Computed values

1. Ta2O5 in Cmmm, N substituting for O (site 1 of 3), 5% N: PBEsol a-axis length 3.844 Å, b lattice parameter 13.02 Å, unit-cell parameter c 3.864 Å, ⟨d⟩ from the doped site to its 2 NNs 1.989 Å, ΔV_atom/V_atom -0.148 %
2. Na5AgO2Te in P4/mmm: PBE a-axis length 4.739 Å, unit-cell parameter c 8.902 Å
3. thortveitite-type Y2Si2O7: PBEsol a-axis length 6.854 Å, b lattice parameter 8.965 Å, unit-cell parameter c 4.740 Å; vs observed: a = 6.875, b = 8.97, c = 4.721 Å (powder diffraction, on the paper's own axes)
4. HfTiO4 in I-4m2, Ga substituting for Ti, under -1.6% of biaxial strain in the (001) plane, 1 in 5: PBEsol a-axis length 3.823 Å, unit-cell parameter c 10.24 Å, ⟨d⟩ from the doped site to its 6 NNs 1.978 Å, ΔV_atom/V_atom 0.080 %
5. Ge2SbAlTe5 in P3m1, Sn substituting for Al, 1 in 4: rVV10 a-axis length 4.280 Å, ⟨d⟩ from the doped site to its 6 NNs 3.096 Å, ΔV_atom/V_atom 1.453 %
6. chalcopyrite InGaP2, Fe at the Ga position, 1 in every 8 substituted: PBEsol a-axis length 5.638 Å, unit-cell parameter c 11.25 Å, ⟨d⟩ from the doped site to its 4 NNs 2.248 Å, ΔV_atom/V_atom -0.908 %
7. A15 Nb3Pt in Pm-3n, Zr substituting for Nb, 1 in 24: PBEsol a-axis length 5.139 Å, ⟨d⟩ from the doped site to its 14 NNs 3.008 Å, ΔV_atom/V_atom 0.654 %
8. 4H-ZnS in P6_3mc: PBE a-axis length 3.847 Å, unit-cell parameter c 12.59 Å; vs observed: a = 3.814, c = 12.46 Å (4H)
9. CoNi3Si8 in Pm-3m, Al at the Si position, dopant: Al, 6.25%: PBEsol a-axis length 5.363 Å, ⟨d⟩ from the doped site to its 4 NNs 2.365 Å, ΔV_atom/V_atom 0.379 %
10. alpha-Si3N4 in P31c, Ga substituting for Si (site 1 of 2), 1 in 12: PBE a-axis length 7.873 Å, unit-cell parameter c 5.683 Å, ⟨d⟩ from the doped site to its 4 NNs 1.894 Å, ΔV_atom/V_atom 2.258 %
11. spinel NiCr2O4 in Fd-3m: r2SCAN a-axis length 8.294 Å; vs observed: a = 8.318 Å (cubic, X-ray diffraction)
12. HgP4 in P2_1/c: r2SCAN a-axis length 5.506 Å, b lattice parameter 5.258 Å, unit-cell parameter c 7.833 Å, theoretical density 4.960 g/cm³, mean nearest-neighbour (NN) spacing 2.244 Å, lattice angle β of the conventional cell 106.6 degrees
13. 1T-PtTe2: PBE+D3(BJ) a-axis length 4.050 Å, unit-cell parameter c 5.100 Å; vs observed: a = 4.01, c = 5.201 Å (CdI2 type)
14. TiW2TaSi4 in Pmm2, Zn at the Si position (next to 6 Si, 2 Ta, 1 Ti and 3 W), dopant: Zn, 6.25%: PBE a-axis length 2.995 Å, b lattice parameter 7.870 Å, unit-cell parameter c 5.179 Å, ⟨d⟩ from the doped site to its 12 NNs 2.804 Å, ΔV_atom/V_atom 0.067 %
15. LuVS4 in I4_1/amd: PBEsol a-axis length 8.721 Å, unit-cell parameter c 7.064 Å
16. In4PAsSb2 in Cm, Si substituting for Sb (site 2 of 2), under +3% of biaxial strain in the (001) plane (on the ordered crystal's own axes), 12.5% Si: PBEsol a-axis length 15.15 Å, b lattice parameter 4.552 Å, unit-cell parameter c 7.369 Å, ⟨d⟩ from the doped site to its 4 NNs 2.595 Å, ΔV_atom/V_atom -1.630 %
17. InGa3Al2N6 in P3m1, C substituting for N (site 4 of 6), 5.56% C: PBE a-axis length 3.238 Å, unit-cell parameter c 16.01 Å, ⟨d⟩ from the doped site to its 4 NNs 2.069 Å, ΔV_atom/V_atom 0.474 %
18. NiAl5 in Cmmm: PBE a-axis length 3.892 Å, b lattice parameter 11.81 Å, unit-cell parameter c 3.913 Å
19. AgCd2CCl in Pm: r2SCAN a-axis length 4.429 Å, b lattice parameter 4.574 Å, unit-cell parameter c 4.575 Å
20. TaNb3Co8 in P-4m2, Hf at the Nb position (next to 12 Co and 4 Nb), 1 in every 6 substituted: LDA a-axis length 4.671 Å, unit-cell parameter c 6.607 Å, ⟨d⟩ from the doped site to its 16 NNs 2.794 Å, ΔV_atom/V_atom 0.725 %
21. pyrite PdSe2, Sb at the Se position, dopant: Sb, 12.5%: PBEsol a-axis length 6.195 Å, ⟨d⟩ from the doped site to its 4 NNs 2.614 Å, ΔV_atom/V_atom 2.151 %
22. PtNi3Ge2Si2 in Amm2, Al at the Ni position (10-fold site), 1 in every 12 substituted: PBE a-axis length 3.450 Å, b lattice parameter 6.505 Å, unit-cell parameter c 9.771 Å, ⟨d⟩ from the doped site to its 10 NNs 2.691 Å, ΔV_atom/V_atom 2.458 %
23. ZrV2 in I4_1/amd, Hf at the Zr position, 25% Hf doping, -1.2% biaxial strain in the (001) plane: PBEsol a-axis length 5.068 Å, unit-cell parameter c 7.417 Å, ⟨d⟩ from the doped site to its 16 NNs 3.030 Å, ΔV_atom/V_atom -0.276 %
24. Hf2ZrAl in Pmm2: r2SCAN a-axis length 3.151 Å, b lattice parameter 4.966 Å, unit-cell parameter c 5.335 Å, theoretical density 9.453 g/cm³, mean nearest-neighbour (NN) spacing 3.030 Å, Al–neighbour distance averaged over the 12 closest atoms 3.084 Å
25. AlBN2 in Pmc21: PBEsol a-axis length 2.818 Å, b lattice parameter 5.023 Å, unit-cell parameter c 4.559 Å, theoretical density 3.386 g/cm³, mean nearest-neighbour (NN) spacing 1.657 Å, closest atom–atom distance 1.553 Å
26. MgSe2O5 in Pbcn: PBEsol a-axis length 6.839 Å, b lattice parameter 10.39 Å, unit-cell parameter c 6.000 Å
27. Ti4NbAl2C3 in R3m, vanadium at the Ti position (site 3 of 4), dopant: V, 25%: PBEsol a-axis length 3.026 Å, unit-cell parameter c 47.87 Å, ⟨d⟩ from the doped site to its 3 NNs 2.038 Å, ΔV_atom/V_atom -3.093 %
28. Ge2BiSb3Te8 in P1, Li at the Ge position (site 2 of 2), 1 in every 4 substituted: PBE a-axis length 4.487 Å, b lattice parameter 7.573 Å, unit-cell parameter c 13.25 Å, ⟨d⟩ from the doped site to its 6 NNs 3.023 Å, ΔV_atom/V_atom 0.882 %
29. MgZnSnGeO6 in R3, In at the Mg position, 1 in every 4 substituted: PBEsol a-axis length 5.190 Å, unit-cell parameter c 14.00 Å, ⟨d⟩ from the doped site to its 6 NNs 2.183 Å, ΔV_atom/V_atom 3.038 %
30. CdI2-type FeBr2: rev-vdW-DF2 a-axis length 3.674 Å, unit-cell parameter c 6.214 Å; vs observed: a = 3.772 Å (CdI2 type)
31. Ru in Fm-3m, Zn at a substitutional site, 1 in every 27 substituted: PBE a-axis length 3.810 Å, ⟨d⟩ from the doped site to its 12 NNs 2.741 Å, ΔV_atom/V_atom 0.183 %
32. Sc2InN3 in Immm: PBEsol a-axis length 3.220 Å, b lattice parameter 4.539 Å, unit-cell parameter c 9.579 Å, theoretical density 5.853 g/cm³, mean nearest-neighbour (NN) spacing 2.225 Å, In–neighbour distance averaged over the 6 closest atoms 2.310 Å